crystal & space group & case & theory & remark & result & experiment \\
\hline
Mg₂S₂Se₃Zn₃ & Cm & - & DFT (LDA) & doubtful: it includes the strain energy of another functional's geometry & E_form -0.97 eV atom⁻¹ & - \\
AlB2-type manganese diboride & - & - & DFT (PBEsol) & - & DOS near E_F (about ±0.4 eV) 0.271 states/eV per atom; max. atomic spin moment m_s 2.130 μB & ordered moment = 2.6 μB (powder, for Mn, neutron diffraction) \\
Ba₂GaO₆Ta & Fm3̄m & - & DFT (LDA) & - & volume 12.7 A^3/atom & - \\
Bi2SiO5 & Cmc21 & -1% uniaxial strain along [100] & DFT (r2SCAN) & - & E_strained − E_unstrained 0.437 meV atom⁻¹; longitudinal stress in uniaxial tension (+) or compression (−) -0.985 GPa & - \\